DD-r2SCANH gives Sr substituting for Y in YLuO3 [R-3] (1 in 6) a calculated widest band gap in the vicinity of the Fermi level of 5.663 eV, a calculated energy gap between occupied and unoccupied states of 0.837 eV, a net μ<sub>spin</sub> per cell of 1 Bohr magnetons and a maximum site-projected spin moment of 0.288 Bohr magnetons.

HSE06 predicts that an As-for-Ge substitution (As<sub>Ge</sub>) (next to 1 Ge, 1 Si and 2 Sn) in Si<sub>3</sub>Ge<sub>2</sub>Sn [Cm, #8] (sublattice concentration 1/12) has a calculated widest band gap in the vicinity of the Fermi level of 0.682 eV and a calculated energy gap between occupied and unoccupied states of 0.000 eV.

r2SCAN0 gives a Eu-for-Gd substitution (Eu<sub>Gd</sub>) in fergusonite GdNbO<sub>4</sub> (sublattice concentration 1/4) (remark: doubtful) a calculated widest band gap in the vicinity of the Fermi level of 4.965 eV. In the lab, GdNbO4 (C2/c) shows an optical gap of 4.93 eV (from a fit that allows for excitons, at an unstated temperature, by diffuse reflectance, on a powder).

M06-HF predicts that Hf<sub>2</sub>SnS<sub>4</sub>Se<sub>2</sub> [Cm, #8] has a calculated widest band gap in the vicinity of the Fermi level of 5.784 eV and a calculated energy gap between occupied and unoccupied states of 5.784 eV.

LC-ωPBE predicts that β-HgS [F-43m, #216] has a calculated widest band gap in the vicinity of the Fermi level of 4.984 eV and a calculated energy gap between occupied and unoccupied states of 4.984 eV. As measured, HgS (F-43m) has an optical gap of 0.54 eV (film, absorption edge from transmission and reflection).

r2SCAN0 predicts that In<sub>4</sub>Al<sub>2</sub>P<sub>5</sub>Sb [P1, #1] has a calculated widest band gap in the vicinity of the Fermi level of 2.284 eV and a calculated energy gap between occupied and unoccupied states of 2.284 eV.

HSE06 gives a neutral As interstitial in In4Al3AsSb6 [Cm] (42-atom cell) (remark: doubtful: the moment doesn't fit the electron count, so bands are partly filled on this k-mesh) a calculated widest band gap in the vicinity of the Fermi level of 0.985 eV, a calculated energy gap between occupied and unoccupied states of 0.000 eV, a net μ<sub>spin</sub> per cell of 0.719 Bohr magnetons and a maximum site-projected spin moment of 0.085 Bohr magnetons.

DD-r2SCANH predicts that a neutral Na-on-La antisite (site 1 of 2) in NaLa2NbO6 [R3] (30-atom cell) (remark: doubtful) has a calculated widest band gap in the vicinity of the Fermi level of 3.470 eV.

r2SCAN predicts that LiCNS [Pnma, #62] has a calculated widest band gap in the vicinity of the Fermi level of 3.959 eV and a calculated energy gap between occupied and unoccupied states of 3.959 eV.

HSE06 gives a S-for-O substitution (S<sub>O</sub>) (4-fold site) in Bi<sub>3</sub>InO<sub>6</sub> [R-3, #148] (sublattice concentration 1/24) (remark: doubtful: the cell isn't fully relaxed) a calculated widest band gap in the vicinity of the Fermi level of 3.137 eV and a calculated energy gap between occupied and unoccupied states of 3.137 eV.

SCAN gives SrBiO3 [C2/c] a calculated widest band gap in the vicinity of the Fermi level of 0.818 eV and a calculated energy gap between occupied and unoccupied states of 0.818 eV.

HSE06 gives Rb<sub>2</sub>Ag<sub>2</sub>GeS<sub>4</sub> [C2/c, #15] a calculated widest band gap in the vicinity of the Fermi level of 3.059 eV and a calculated energy gap between occupied and unoccupied states of 3.059 eV.

evGW0@r2SCAN predicts that a Pt-for-Hf substitution (Pt<sub>Hf</sub>) in tetragonal SrHfO<sub>3</sub> [I4/mcm, #140] (dopant: Pt, 12.5%) has a calculated widest band gap in the vicinity of the Fermi level of 4.642 eV and a calculated energy gap between occupied and unoccupied states of 4.642 eV. As measured, undoped SrHfO3 (cubic perovskite, Pm-3m) has a band gap of 6.1 eV.

r2SCAN-L predicts that BaGeAs<sub>2</sub>O<sub>8</sub> [C2/m, #12] has a calculated widest band gap in the vicinity of the Fermi level of 3.457 eV and a calculated energy gap between occupied and unoccupied states of 3.457 eV.

DSH+SOC gives SrPbTeO<sub>6</sub> [P312, #149] a calculated widest band gap in the vicinity of the Fermi level of 5.063 eV and a calculated energy gap between occupied and unoccupied states of 5.063 eV.

HSE06 predicts that Sr substituting for Rb (12-fold site) in Rb3CrH6 [Fm-3m] (1 in 12) (remark: doubtful: the k-mesh, or the interpolation on it, may be too coarse) has a calculated widest band gap in the vicinity of the Fermi level of 3.864 eV.

HSE06 gives MgPb<sub>4</sub>S<sub>5</sub> [Immm, #71] a calculated widest band gap in the vicinity of the Fermi level of 0.951 eV and a calculated energy gap between occupied and unoccupied states of 0.951 eV.

r2SCAN predicts that a neutral Cl monovacancy (V<sub>Cl</sub>) (site 3 of 3) in KMnCl<sub>3</sub> [P-1, #2] (30-atom host supercell) (remark: doubtful: the run may have ended in a false, metastable or unconverged electronic or spin state) has a calculated widest band gap in the vicinity of the Fermi level of 2.172 eV and a calculated energy gap between occupied and unoccupied states of 0.646 eV.

r2SCAN gives a neutral Se monovacancy (V<sub>Se</sub>) (site 1 of 2) in SnSSe [R3m, #160] (24-atom host supercell) a calculated widest band gap in the vicinity of the Fermi level of 0.586 eV and a calculated energy gap between occupied and unoccupied states of 0.586 eV. Experiment gives SnSSe (alloy, P-3m1) a band gap of 1.59 eV (nanostructure, diffuse reflectance).

DD-PBE0 gives Sr<sub>3</sub>InRhO<sub>6</sub> [R-3c, #167] a calculated widest band gap in the vicinity of the Fermi level of 3.759 eV and a calculated energy gap between occupied and unoccupied states of 3.759 eV.

LDA predicts that Ca<sub>5</sub>MgS<sub>6</sub> [C2/m, #12] has a calculated widest band gap in the vicinity of the Fermi level of 2.301 eV and a calculated energy gap between occupied and unoccupied states of 2.301 eV.

DD-RSH-CAM predicts that a neutral N monovacancy (V<sub>N</sub>) (site 4 of 6) in ScGa<sub>4</sub>AlN<sub>6</sub> [P3m1, #156] (36-atom host supercell) (remark: doubtful) has a calculated widest band gap in the vicinity of the Fermi level of 1.584 eV.

DD-r2SCANH gives a Ge-for-Se substitution (Ge<sub>Se</sub>) in Ag<sub>3</sub>NO<sub>3</sub>Se [R3c, #161] (sublattice concentration 1/4) (remark: doubtful) a calculated widest band gap in the vicinity of the Fermi level of 1.143 eV.

r2SCAN gives Zn substituting for Na (site 1 of 2) in Na2Te2O7 [Imma] (1 in 8) a calculated widest band gap in the vicinity of the Fermi level of 1.192 eV and a calculated energy gap between occupied and unoccupied states of 0.000 eV.

HLE17 gives a Sn-for-In substitution (Sn<sub>In</sub>) in ordered Sc<sub>0.5</sub>In<sub>0.5</sub>N [C2/c, #15] (sublattice concentration 1/8) a calculated widest band gap in the vicinity of the Fermi level of 1.545 eV and a calculated energy gap between occupied and unoccupied states of 0.000 eV.

r2SCAN gives Sc<sub>7</sub>NiCl<sub>12</sub> [R-3, #148] a calculated widest band gap in the vicinity of the Fermi level of 0.343 eV and a calculated energy gap between occupied and unoccupied states of 0.251 eV.

DD-RSH-CAM gives GaAl3PAs3 [P3m1] a calculated widest band gap in the vicinity of the Fermi level of 2.208 eV and a calculated energy gap between occupied and unoccupied states of 2.208 eV.

HSE06 gives a neutral H interstitial defect (H<sub>i</sub>) in NaLa<sub>2</sub>FeO<sub>6</sub> [R-3, #148] (30-atom host supercell) (remark: doubtful) a calculated widest band gap in the vicinity of the Fermi level of 1.125 eV.

AM05 predicts that a Ba-for-Rb substitution (Ba<sub>Rb</sub>) in RbGaPH [P3m1, #156] (sublattice concentration 1/9) has a calculated widest band gap in the vicinity of the Fermi level of 1.148 eV and a calculated energy gap between occupied and unoccupied states of 0.000 eV.

r2SCAN+rVV10 gives an I-for-S substitution (I<sub>S</sub>) (site 4 of 4) in MgPb<sub>4</sub>S<sub>4</sub>Se [Cm, #8] (sublattice concentration 1/12) a calculated widest band gap in the vicinity of the Fermi level of 0.568 eV and a calculated energy gap between occupied and unoccupied states of 0.000 eV.

HSE06 predicts that a Cs-for-Rb substitution (Cs<sub>Rb</sub>) in RbNaTa<sub>2</sub>O<sub>6</sub> [P4/mmm, #123] (sublattice concentration 1/4) has a calculated widest band gap in the vicinity of the Fermi level of 3.488 eV and a calculated energy gap between occupied and unoccupied states of 3.488 eV.

PBEsol gives CsPbIrH<sub>6</sub> [P3m1, #156] a calculated widest band gap in the vicinity of the Fermi level of 2.006 eV and a calculated energy gap between occupied and unoccupied states of 2.006 eV.